DFT (r2SCAN) run on tetragonal zirconium oxide, at 20 GPa finished: ΔV/V = -8.258 %
DFT (PBEsol) run on LaMgRhSi2 (I-4m2) finished: lowest optical-branch frequency at the BZ center (negative for an imaginary mode) = 126.5 cm-1, phonon-limited basal-plane resistivity at 300 K = 24.90 μΩ-cm, 300 K lattice-scattering resistivity along c = 24.02 μΩ-cm, dimensionless electron–phonon coupling λ_el-ph = 0.235, electronic mean free path at T = 300 K = 9.225 nm
DFT (PBEsol) run on AlAsIn2P3Sb (Pm) finished: mean nearest-neighbour (NN) distance of indium for a coordination number of 4 = 2.594 Å, mean nearest-neighbour (NN) distance of antimony for a coordination number of 4 = 2.678 Å
hybrid DFT (HSE06) run on B2C2Sc (I4/mcm) finished: E_form = -0.43 eV/atom
GFN1-xTB (tight binding) run on GeSi4 (R-3m) finished: volume per atom = 22.4 Å3/atom
hybrid DFT (HSE06) run on MnCo2Ge (Fm-3m), at 2.5 GPa finished: lowest optical-branch frequency at the BZ center (negative for an imaginary mode) = 220.8 cm-1
DFT (LDA) run on B4BiPSb2 (R3m) finished: E_form = 0.43 eV/atom
hybrid DFT (HSE06) run on Cr6O (P-31m) finished: volume per atom = 10.5 Å3/atom
DFT (PBEsol) run on MoTa3W2 (P3m1) finished: electronic density of states near the Fermi level (within about 0.2 eV) = 0.759 states/eV per atom, direction-averaged Drude plasma frequency = 7.367 eV, in-plane Drude plasma frequency = 7.521 eV, ħω_p,c = 7.050 eV, ρ_0λ averaged over transport directions = 7.125 10⁻¹⁶ Ω m², ab-plane ρ × λ = 6.769 10⁻¹⁶ Ω m²
rev-vdW-DF2 run on GaSiS (R-3m), on the lattice of GaGeS finished: avg. NN distance r_NN = 2.385 Å, average of the 4 shortest interatomic distances from the Si site = 2.357 Å
PET-OMat-S (machine-learned potential) run on Al6IrRhTi (P4mm) finished: second-order elastic constant C44 = 59.18 GPa, ν (Hill average) = 0.294, polycrystalline longitudinal sound velocity = 5.748 km s⁻¹, v_t (polycrystal) = 3.102 km s⁻¹, elastic-constant Debye temperature T_D = 394.0 K
hybrid DFT (HSE06) run on AuCu (Pmma) finished: electronic density of states near the Fermi level (within about 0.2 eV) = 0.197 states/eV per atom, average Fermi velocity = 13.06 10⁵ m/s, total-energy difference E − E_I41/amd = -17.12 meV/atom
DFT (PBEsol) run on alpha-O4Sr2V, +2% biaxial strain in the (001) plane finished: volume per atom = 13.1 Å3/atom [experimental value: unstrained O4Sr2V (I4/mmm): volume = 13.22 Å³/atom (diffraction)]
SevenNet-l3i5 (machine-learned potential) run on Cd3Fe2Ru (P4/mmm) (remark: doubtful: it relaxed to a cell whose proportions differ from the given one's by over 8%; without LO-TO splitting) finished: highest optical phonon frequency at Γ = 195 cm-1
r2SCAN+D3(BJ) run on HfO8TiZr2 (I-42m) finished: volume per atom = 10.9 Å3/atom
hybrid DFT (HSE06) run on RhTa2 (I4/mcm) finished: theoretical bandgap energy = 0.00 eV
LAK run on Ba2InAsO6 (Fm-3m) finished: m_e* = 0.16 m_0
DFT (r2SCAN) run on SiO2 (I-42d), +1% uniaxial strain along [110] finished: E_strained − E_unstrained = 0.225 meV/atom, longitudinal stress in uniaxial tension (+) or compression (−) = 0.497 GPa
DFT (PBEsol) run on Ga2NSb (Pmc21), +2.4% uniaxial strain along [100], other dimensions held (remark: without LO-TO splitting) finished: highest optical phonon frequency at Γ = 552 cm-1
hybrid DFT (HSE06) run on AlLaMgPb2 (P3m1) finished: electronic density of states near the Fermi level (within about 0.2 eV) = 0.125 states/eV per atom
PBEsol+DMFT run on CoInMn2 (F-43m) (remark: not the ground state) finished: largest local d moment surviving at long times in the paramagnet = 3.589 μ_B, largest equal-time local magnetic moment of any d shell = 3.739 μ_B
DFT (r2SCAN) run on Co5Ge4NiPt2 (Fmm2) (remark: doubtful) finished: highest phonon frequency at q = 0 for the cell used in the calculation = 328.1 cm-1, mixing energy relative to PtNi3Ge2 and PtCo3Ge2 in the P4mm structure = 0.710 meV/atom
optPBE-vdW run on Au2NbV (P4/mmm), -0.75% biaxial strain in the (110) plane finished: lowest optical-branch frequency at the BZ center (negative for an imaginary mode) = 73.65 cm-1
HISS+SOC run on La4PAsSb2 (P2/m) finished: electronic density of states near the Fermi level (within about 0.2 eV) = 0.050 states/eV per atom
PBEsol0 run on BaCdO2 (P3121) finished: second-order elastic constant C33 = 106.2 GPa, second-order elastic constant C44 = 19.48 GPa, ν (Hill average) = 0.388, polycrystalline longitudinal sound velocity = 4.206 km s⁻¹, v_t (polycrystal) = 1.802 km s⁻¹, elastic-constant Debye temperature T_D = 227.5 K
DFT (r2SCAN) run on zinc-blende gallium(III) nitride (F-43m), +1.2% shear strain between [110] and [001] finished: E_strained − E_unstrained = 0.864 meV/atom, shear stress = 1.955 GPa
PBEsol+D3(BJ) run on NaRbS2Zn (C2/c) finished: harmonic mean of the directional hole effective masses = 1.147 m_0
DFT (r2SCAN) run on Be2Hg2MgS6Zn (Cm) finished: E_form = -0.88 eV/atom
r2SCAN+D3(BJ) run on Cd4SnGeO8 (C2/m), +0.5% biaxial strain in the (010) plane finished: E_strained − E_unstrained = 0.419 meV/atom, average in-plane normal stress (+ tensile, − compressive) = 1.023 GPa
DFT (PBEsol) run on AuBr3Rb4 (Cmmm) finished: E_form = -1.40 eV/atom
r2SCAN+rVV10 run on CaGe3S4 (Pm), +1.2% biaxial strain in the (010) plane (remark: doubtful: this method may have relaxed the cell to another structure than the given one; without LO-TO splitting) finished: highest optical phonon frequency at Γ = 343 cm-1
DFT (PBEsol) run on CuScTe2 (R3m) (remark: doubtful: the cell is unstable against strain in DFT) finished: second-order elastic constant C11 = 61.69 GPa, second-order elastic constant C12 = 49.71 GPa, second-order elastic constant C13 = 32.10 GPa, second-order elastic constant C33 = 72.51 GPa, second-order elastic constant C44 = -28.37 GPa